With PBEsol, we obtain for O substituting for N (site 2 of 4) in Ta3Nb4C3N4 (P3m1) (8.33% O) a density of states within about 0.4 eV of the Fermi level of 0.423 states/eV per atom.

With r²SCAN+SOC, we obtain for Ti2Rh2Ni2GaAl (P-4m2) a density of states within about 0.4 eV of the Fermi level of 0.800 states/eV per atom.

With r²SCAN+D3(BJ), we obtain for the Na(Si) defect in YSi2 (P6/mmm) (6.25% Na) (remark: doubtful) a density of states within about 0.4 eV of the Fermi level of 0.456 states/eV per atom.

With HSE06, we obtain for Zr substituting for Ti (next to 4 Co, 6 Ti and 4 W) in Ti4WCo3 (P4/mmm) (1 in 16) a density of states within about 0.4 eV of the Fermi level of 0.647 states/eV per atom.

With PBEsol, we obtain for the Ba(Sr) defect in SrMg4Ge3 (P4/mmm) (1 in 4) a density of states within about 0.4 eV of the Fermi level of 0.196 states/eV per atom.

Calculations on a neutral Pt vacancy (site 1 of 2) in Ca8Pt5Au (I-4) (28-atom cell) with r2SCAN yield a density of states within about 0.4 eV of the Fermi level of 0.407 states/eV per atom.

With HISS, we obtain for Al2NP (P-4m2) (remark: doubtful: the average over energy may be far from the value at the Fermi level itself, and can even change the other way) a density of states within about 0.4 eV of the Fermi level of 0.026 states/eV per atom.

With PBEsol, we obtain for the Zn(W) defect in monoclinic wolframite-type CuWO4 (P2/c) (1 in 4) (remark: not the ground state; doubtful: the moment doesn't fit the electron count, so bands are partly filled on this k-mesh) a density of states within about 0.4 eV of the Fermi level of 0.408 states/eV per atom, a spin polarisation near the Fermi level of -10.27 %, a net spin moment of the cell of 1.861 μB and a largest spin moment on one atom of 0.749 μB.

With r2SCAN, we obtain for the Nb(Zr) defect in ZrMoSi4C6 (Pmm2) (1 in 4) a density of states within about 0.4 eV of the Fermi level of 0.210 states/eV per atom.

With HSE06, we obtain for the Ru(Fe) defect (site 1 of 3) in FeGa (R-3m) (1 in 13) a density of states within about 0.4 eV of the Fermi level of 0.295 states/eV per atom, a spin polarisation near the Fermi level of -37.27 % and a largest spin moment on one atom of 3.071 μB.

Calculations on Nb substituting for Fe in FeCo2Ga (Fm-3m) (1 in 8) with BEEF-vdW (remark: doubtful: the average over energy may be far from the value at the Fermi level itself, and can even change the other way) yield a density of states within about 0.4 eV of the Fermi level of 0.451 states/eV per atom and a spin polarisation near the Fermi level of -3.44 %.

Calculations on vanadium incorporated on the W sublattice (site 2 of 3) in Ta3W3C2N4 (P3m1) (16.7% V) with r2SCAN yield a density of states within about 0.4 eV of the Fermi level of 0.186 states/eV per atom.

Calculations on the Mn(Ti) defect in calcite-type TiBO3 (1 in 8) with PBEsol+SOC yield a density of states within about 0.4 eV of the Fermi level of 0.442 states/eV per atom, a net spin moment of the cell of 11 μB, a largest spin moment on one atom of 4.420 μB and a largest orbital moment on one atom, in size of 0.050 μB.

Calculations on the Sc(V) defect in 1T-VS2 (1 in 9) with r2SCAN yield a density of states within about 0.4 eV of the Fermi level of 0.453 states/eV per atom, a spin polarisation near the Fermi level of 72.25 %, a net spin moment of the cell of 7.217 μB and a largest spin moment on one atom of 1.147 μB.

With r2SCAN, we obtain for W3Mo3RhPt (P-4m2) a density of states within about 0.4 eV of the Fermi level of 0.881 states/eV per atom.

With PBEsol, we obtain for the V(B)^{×} defect in Mg2Pt6B (Fm-3m) (36-atom cell) a density of states within about 0.4 eV of the Fermi level of 0.615 states/eV per atom.

With MS-PBEl, we obtain for the Na(Pd) defect in B2 PdAl (Pm-3m) (1 in 16) a density of states within about 0.4 eV of the Fermi level of 0.324 states/eV per atom.

Calculations on the Ti(Zr) defect in CrB-type ZrSi (1 in 12) with N12 yield a density of states within about 0.4 eV of the Fermi level of 0.358 states/eV per atom.

With PBEsol, we obtain for YLu2Au5 (Amm2) a density of states within about 0.4 eV of the Fermi level of 0.542 states/eV per atom, a shear modulus (Hill average) of 39.29 GPa, a Young's modulus (Hill average) of 105.3 GPa, a highest zone-centre vibration of the computed cell of 164.8 cm⁻¹, a Poisson's ratio (Hill average) of 0.340 and a longitudinal speed of sound in a polycrystal of 3.380 km/s.

As measured, MnRu2Sb (Fm-3m) has an ordered moment of 4.4 μB (for Mn, neutron diffraction). With revTPSS, we obtain for L21 MnRu2Sb a density of states within about 0.4 eV of the Fermi level of 0.560 states/eV per atom, a spin polarisation near the Fermi level of 90.15 % and a largest spin moment on one atom of 3.492 μB.

Calculations on Ir4Co (C2/m) with PBEsol (remark: doubtful: it relaxed to a cell whose proportions differ from the given one's by over 8%) yield a density of states within about 0.4 eV of the Fermi level of 1.133 states/eV per atom, a spin polarisation near the Fermi level of -0.47 % and a largest spin moment on one atom of 1.036 μB.

With PBEsol, we obtain for the Ta(i)^{×} defect in Ta2CSi (P6_3/mmc) (32-atom cell) a density of states within about 0.4 eV of the Fermi level of 0.367 states/eV per atom.

With HSE06, we obtain for the Sb(Te) defect (site 4 of 6) in Ge3Bi2Te6 (Cm) (1 in 18) a density of states within about 0.4 eV of the Fermi level of 0.145 states/eV per atom.

Calculations on Cu substituting for Fe (site 2 of 4) in TaNb2Fe8Al (P3m1) (1 in 24) with vdW-DF2 yield a density of states within about 0.4 eV of the Fermi level of 1.181 states/eV per atom, a spin polarisation near the Fermi level of -2.00 %, a net spin moment of the cell of 27.54 μB and a largest spin moment on one atom of 1.503 μB.

With PBEsol, we obtain for Ir substituting for Si in Fe5Si3 (P63/mcm) (1 in 12) a density of states within about 0.4 eV of the Fermi level of 0.918 states/eV per atom, a spin polarisation near the Fermi level of -27.96 %, a net spin moment of the cell of 32.29 μB and a largest spin moment on one atom of 2.298 μB.

With r²SCAN+SOC, we obtain for Bi substituting for Sb (next to 2 Sb and 4 Sn) in SnSb3 (Pmm2) (1 in 24) (remark: doubtful: the cells may differ in a second way, such as a distortion that only some of them made, so their differences needn't come from the stated change) a density of states within about 0.4 eV of the Fermi level of 0.442 states/eV per atom.

With MN15-L, we obtain for the O(P) defect in BaPd2P4 (I4/mmm) (1 in 16) a density of states within about 0.4 eV of the Fermi level of 0.228 states/eV per atom.

Calculations on the V(Fe)^{×} defect in Hf4FeZn3 (P4/mmm) (32-atom cell) with r2SCAN yield a density of states within about 0.4 eV of the Fermi level of 0.499 states/eV per atom, a spin polarisation near the Fermi level of 12.13 %, a net spin moment of the cell of 0.453 μB and a largest spin moment on one atom of 1.578 μB.

Calculations on the Pd(Au) defect in Zr2AuAl2 (C2/m) (16.7% Pd) with HSE06 yield a density of states within about 0.4 eV of the Fermi level of 0.438 states/eV per atom.

With MS1, we obtain for Pt9ZnIn2 (P4/mmm) a density of states within about 0.4 eV of the Fermi level of 0.657 states/eV per atom.

With LDA, we obtain for a neutral S vacancy (site 8 of 8) in Ta2NbWS8 (P3m1) (48-atom cell) (remark: doubtful: the cells may differ in a second way, such as a distortion that only some of them made, so their differences needn't come from the stated change) a density of states within about 0.4 eV of the Fermi level of 0.542 states/eV per atom.

Calculations on the Au(Ag)^{×} defect (12-fold site) in Au8Ag3In2 (Cmmm) (26-atom cell) with HSE06 yield a density of states within about 0.4 eV of the Fermi level of 0.272 states/eV per atom.